Simulation summary

trigonal CaRbSbCl6 (P312) / r2SCAN+rVV10 / volume 32.6 Å³ per atom
tetragonal Ni5Sc4Sr (P4/mmm) / r2SCAN / volume 16.9 Å³ per atom
monoclinic Al3MgSc6 (P21/m) / r2SCAN / volume 21.1 Å³ per atom
tetragonal Pd5SbTe (P4/mmm) / r2SCAN / volume 17.9 Å³ per atom
orthorhombic C12H6F2N2O4Zn (Fdd2) / r2SCAN+rVV10 / volume 10.6 Å³ per atom
linarite (PbCuSO6H2) / r2SCAN+U+rVV10 / volume 11.1 Å³ per atom; vs experiment: volume 11.35 Å³/atom (diffraction)
orthorhombic CuSr2GeSi2 (Fmmm) / r2SCAN / volume 23.0 Å³ per atom
hexagonal Sn3Pd2Ti3 (P-62m) / r2SCAN / volume 18.3 Å³ per atom